DFT results

When InCuNiSn [Pmm2, No. 25] is calculated with PET-OMat-S (machine-learned potential) (remark: without LO-TO splitting), the highest-frequency Γ mode without LO–TO splitting is 219 cm-1. We ran PBE on SrHgPBr [Pmm2, No. 25] (+1% strain applied along the [001] axis) (remark: without LO-TO splitting) and found that its highest-frequency Γ mode without LO–TO splitting is 332 cm-1. We ran PBEsol on Th3Ge2 [P4/mbm] (-0.75% biaxial strain in the (001) plane) (remark: without LO-TO splitting) and found that its highest-frequency Γ mode without LO–TO splitting is 200 cm-1. We ran LDA on Zn₂AsBr [R3m, No. 160] (sheared by +2.25% between the [0001] and [11̄00] axes) (remark: without LO-TO splitting) and found that its highest-frequency Γ mode without LO–TO splitting is 269 cm-1. When L12 AlPt₃ (with the lattice vectors of FePt₃) is calculated with PBEsol (remark: without LO-TO splitting), the highest-frequency Γ mode without LO–TO splitting is 233 cm-1. When Mg₂Cd₃S₄Te [I4̄m2, No. 119] is calculated with PET-OMat-S (machine-learned potential) (remark: without LO-TO splitting), the highest-frequency Γ mode without LO–TO splitting is 351 cm-1. We ran rigid-ion Morse (force field) on cubic zirconia (P = 16 GPa) (remark: without LO-TO splitting) and found that its highest-frequency Γ mode without LO–TO splitting is 768 cm-1. Measurements on ZrO2 (monoclinic, P21/c) at ambient pressure find a highest zone-centre phonon of 753 cm⁻¹ (powder, Raman spectroscopy). When In₂Ga₂Al₃Sb₇ [I4̄m2, No. 119] is calculated with PET-OMAD-S (machine-learned potential) (remark: without LO-TO splitting), the highest-frequency Γ mode without LO–TO splitting is 318 cm-1. When L12 PdCu₃ is calculated with PBEsol (remark: without LO-TO splitting), the highest-frequency Γ mode without LO–TO splitting is 252 cm-1. We ran PBE on hafnium titanate [P4̄m2, No. 115] (remark: without LO-TO splitting) and found that its highest-frequency Γ mode without LO–TO splitting is 686 cm-1. When In₃Cu₅O₄ [C2/m, No. 12] is calculated with MACE-MPA-0 (machine-learned potential) (remark: without LO-TO splitting), the highest-frequency Γ mode without LO–TO splitting is 652 cm-1. When ZrHfO₄ [P4̄m2, No. 115] ((001)-plane biaxial strain: +2%, cell clamped out of plane) is calculated with PBE (remark: without LO-TO splitting), the highest-frequency Γ mode without LO–TO splitting is 605 cm-1. When B₃BiAsSb [P3m1, No. 156] is calculated with PBE (remark: without LO-TO splitting), the highest-frequency Γ mode without LO–TO splitting is 642 cm-1. We ran PBEsol on CuPt-type InAlP₂ (P = 1 GPa) (remark: without LO-TO splitting) and found that its highest-frequency Γ mode without LO–TO splitting is 424 cm-1. We ran SevenNet-l3i5 (machine-learned potential) on K₄ZnHgCl₈ [Pm, No. 6] (remark: without LO-TO splitting) and found that its highest-frequency Γ mode without LO–TO splitting is 271 cm-1. When sinoite (disilicon dinitride oxide) (under biaxial strain of +2% in the (100) plane) is calculated with PBEsol (remark: without LO-TO splitting), the highest-frequency Γ mode without LO–TO splitting is 1068 cm-1. When LiAuCl₂ [R3̄m, No. 166] is calculated with PBE (remark: without LO-TO splitting), the highest-frequency Γ mode without LO–TO splitting is 221 cm-1. When rock-salt rubidium iodide is calculated with PBEsol (remark: without LO-TO splitting), the highest-frequency Γ mode without LO–TO splitting is 74 cm-1. When RbI (Fm-3m) is measured, the highest zone-centre phonon is 76 cm⁻¹ (film, far-infrared transmission). We ran LDA on tungsten triselenide [P4/mbm, No. 127] (remark: without LO-TO splitting) and found that its highest-frequency Γ mode without LO–TO splitting is 337 cm-1. When a freestanding sheet of TiSSe is calculated with GFN1-xTB (tight binding) (remark: without LO-TO splitting), the highest-frequency Γ mode without LO–TO splitting is 310 cm-1. We ran PBE on SnGe [P6₃mc, No. 186] (+1.6% strain applied along the [112̄0] axis) (remark: without LO-TO splitting) and found that its highest-frequency Γ mode without LO–TO splitting is 220 cm-1. We ran SevenNet-l3i5 (machine-learned potential) on HfTaNbN₃ [I4mm, No. 107] (remark: doubtful: it relaxed to a cell whose proportions differ from the given one's by over 8%; without LO-TO splitting) and found that its highest-frequency Γ mode without LO–TO splitting is 566 cm-1. We ran MACE-MPA-0 (machine-learned potential) on PbPN₃ [Amm2, No. 38] (remark: without LO-TO splitting) and found that its highest-frequency Γ mode without LO–TO splitting is 954 cm-1. When wurtzite SiGe [P6₃mc, No. 186] (-3.6% strain applied along the [0001] axis) is calculated with MACE-MPA-0 (machine-learned potential) (remark: without LO-TO splitting), the highest-frequency Γ mode without LO–TO splitting is 333 cm-1. In experiments on Si0.5Ge0.5 (diamond-type random alloy, Fd-3m), the highest zone-centre phonon is 490 cm⁻¹ (film, 300 K, Raman scattering). We ran PET-MAD-S 1.6 (machine-learned potential) on Ta7Nb [Im-3m] (remark: without LO-TO splitting) and found that its highest-frequency Γ mode without LO–TO splitting is 172 cm-1. When ReO3-type tungsten trioxide ((001)-plane biaxial strain: +1.5%, cell clamped out of plane) is calculated with PBE (remark: without LO-TO splitting), the highest-frequency Γ mode without LO–TO splitting is 537 cm-1. When HfNbNi₂ [P4/mmm, No. 123] is calculated with SevenNet-l3i5 (machine-learned potential) (remark: without LO-TO splitting), the highest-frequency Γ mode without LO–TO splitting is 256 cm-1. When MgZn₂O₃ [P3m1, No. 156] is calculated with PBEsol (remark: without LO-TO splitting), the highest-frequency Γ mode without LO–TO splitting is 582 cm-1. When ScSn₂VO₆ [P4/mmm, No. 123] is calculated with PET-OMat-S (machine-learned potential) (remark: without LO-TO splitting), the highest-frequency Γ mode without LO–TO splitting is 721 cm-1. When PtCoAl₂ [Fm3̄m, No. 225] is calculated with r2SCAN (remark: without LO-TO splitting), the highest-frequency Γ mode without LO–TO splitting is 327 cm-1. When PtAgCuAl [Pmmm, No. 47] is calculated with EAM (force field) (remark: doubtful: it relaxed to a cell whose proportions differ from the given one's by over 8%; without LO-TO splitting), the highest-frequency Γ mode without LO–TO splitting is 296 cm-1. When ZrFeAuIn [P4mm, No. 99] is calculated with PET-OMat-S (machine-learned potential) (remark: without LO-TO splitting), the highest-frequency Γ mode without LO–TO splitting is 193 cm-1.